Calculated properties

Compound & Symmetry & Case & measured & Theory & Remark & Calculated energy band gap [eV] \\
\hline
tetragonal TiW5Sb2 & No. 115 & - & - & HSEsol & - & 0.00 \\
monoclinic ordered Zn0.5Hg0.5Se & No. 8 & - & - & WC & - & 0.00 \\
MgLaNiSi2 & I-4m2 & on the lattice of MgLaPdSi2 & - & WC & - & 0.00 \\
tetragonal ordered Sc0.2Al0.8N & No. 119 & uniaxially strained by -1.5% along [100] & Sc0.2Al0.8N (alloy, P63mc): band gap 5.0 eV (film, absorption edge from spectroscopic ellipsometry) & HSE06 & - & 3.76 \\
rhombohedral ordered Cd0.75Hg0.25Te & No. 160 & under uniaxial strain of +2.25% in the [1-100] direction, other dimensions fixed & Cd0.75Hg0.25Te (alloy, F-43m): optical gap 1.03 eV (film, electrodeposited, annealed at 300 C, optical absorption) & AM05 & doubtful: the gap is so narrow that the bands may be crossed or inverted & 0.03 \\
monoclinic Ca2Rh2Ag & No. 12 & - & - & HSE06 & - & 0.00 \\
monoclinic Nb4C2SeSTe2 & No. 8 & - & - & vdW-DF2 & - & 0.00 \\
cubic RbAu & No. 225 & - & - & WC & - & 2.32 \\